Calculated properties

formula; symmetry; system; functional; remark; result; observed
ScZn3GaSe6; R3m; -; HSE06; -; "theoretical Eg (direct) 0.297 eV; harmonic mean of the directional hole effective masses 0.267 mₑ"; -
rhombohedral Ca₃Zn₃BiP₂H₃; R3, #146; -; DD-RSH-CAM; -; theoretical Eg (direct) 2.570 eV; -
Na2GeN2; I4/mmm; +1.5% biaxial strain in the (100) plane, other dimensions held; PBEsol+SOC; -; theoretical Eg (direct) 0.567 eV; -
tetragonal Cu₆TaVTe₈; P-4m2, #115; -; r2SCAN; -; theoretical Eg (direct) 0.979 eV; -
monoclinic lead metavanadate; C2/m, #12; -; GW (G₀W₀@r2SCAN); -; theoretical Eg (direct) 3.804 eV; PbV2O6 (Pnma): band gap 2.6 eV
YTaO4; Pnc2; on the lattice of ScTaO4; LAK; -; theoretical Eg (direct) 4.348 eV; unstrained YTaO4 (C2/c): optical gap 5.0 eV (single crystal, absorption edge from Tauc plots of polarized transmittance)
KAlO2; P-3m1; -; LDA; -; theoretical Eg (direct) 4.682 eV; -
hexagonal silver aluminum oxide; P6₃/mmc, #194; -; PBE0; -; theoretical Eg (direct) 4.905 eV; -
monoclinic Ca₂PbBr₆; C2/m, #12; +2.4% (001) biaxial strain; RS-DDH+SOC; -; theoretical Eg (direct) 4.655 eV; -
SrGa4O7; C2/c; +1.6% uniaxial strain along [001], other dimensions held; r2SCAN+D4; -; theoretical Eg (direct) 3.226 eV; -
roquesite (copper indium sulfide); -; +3% (001) biaxial strain; HSE06; -; "theoretical Eg (direct) 1.179 eV; strain-induced change in total energy 8.115 meV atom⁻¹; avg. in-plane stress (+ = tension) 1.963 GPa"; unstrained CuInS2 (chalcopyrite, I-42d): band gap 1.54 eV
zircon-type lutetium orthovanadate; -; uniaxial ε_[110] = +2%, ε⊥ = 0; r2SCAN+D3(BJ); -; theoretical Eg (direct) 3.309 eV; unstrained LuVO4 (I41/amd): band gap 3.87 eV (luminescence excitation spectra)
monoclinic Li₃AsSe₃S; Cm, #8; -; HSE06; -; theoretical Eg (direct) 2.557 eV; -
monoclinic CdInGaSe₂Te₂; C2, #5; pressurized to 1 GPa; SOGGA11; -; theoretical Eg (direct) 1.730 eV; -
BeZnSe2; P3m1; -4.5% uniaxial strain along [0001]; r2SCAN; -; theoretical Eg (direct) 3.052 eV; -
monoclinic Pb₃SnS₄; C2/m, #12; -0.75% (001) biaxial strain; r2SCAN; -; theoretical Eg (direct) 0.295 eV; -
hexagonal barium bromide; P-62m, #189; -1.5% [1-100] uniaxial strain; LDA; -; theoretical Eg (direct) 3.507 eV; -
cubic Cs₃SO₄H; P-43m, #215; -; HSE06; -; theoretical Eg (direct) 4.134 eV; -
monoclinic Ag₂HgSnS₃Se; Cm, #8; -; HSE06; -; "theoretical Eg (direct) 0.864 eV; harmonic mean of the directional hole effective masses 0.304 mₑ"; -
InGa3P2As2; R3m; -; HSE06; -; theoretical Eg (direct) 0.987 eV; -
tetragonal Mg₅S₂Te₃; I-4m2, #119; [110]–[001] shear strain: +1.8%; HSE06; -; theoretical Eg (direct) 3.112 eV; -
RbMgH2F; P4/mmm; +2.25% uniaxial strain along [110], other dimensions held; SOGGA11; -; theoretical Eg (direct) 3.424 eV; -
tetragonal MgAg₂SiSe₄; I-4, #82; -; HSE06; -; "theoretical Eg (direct) 2.298 eV; harmonic mean of the directional hole effective masses 0.944 mₑ"; -
orthorhombic nitrosyl fluoride; P2₁2₁2₁, #19; pressurized to 4.5 GPa; DD-r2SCANH; doubtful: the cells may differ in a second way, such as a distortion that only some of them made, so their differences needn't come from the stated change; theoretical Eg (direct) 5.877 eV; -
Sn2ClF5; I4mm; -; HSE06; -; "theoretical Eg (direct) 4.740 eV; harmonic mean of the directional hole effective masses 0.895 mₑ"; -
AlSbO4; I-4; -; HSE06@PBE; -; theoretical Eg (direct) 5.140 eV; -
alpha-copper gallium oxide; -; -; PBEsol; -; theoretical Eg (direct) 1.659 eV; CuGaO2 (Pna21): band gap 1.47 eV (powder, diffuse reflectance absorption edge)
ScBiS2; P1; -; HSE06; -; "theoretical Eg (direct) 1.353 eV; harmonic mean of the directional hole effective masses 0.222 mₑ"; -
orthorhombic Sr₆SiGeO₂; Imm2, #44; pressurized to 1.5 GPa; rev-vdW-DF2; doubtful: the cell isn't fully relaxed; theoretical Eg (direct) 0.033 eV; -
monoclinic NaIn₂GaI₄; P2/m, #10; -; HSE06; -; theoretical Eg (direct) 1.920 eV; -
rhombohedral K₂NaAg₃Sb₂; R-3m, #166; -; DD-RSH-CAM; -; theoretical Eg (direct) 1.601 eV; -
tetragonal Al₂S₂Se; I4₁md, #109; at the lattice parameters of Ga₂S₂Se; r2SCAN+D4; -; theoretical Eg (direct) 3.544 eV; -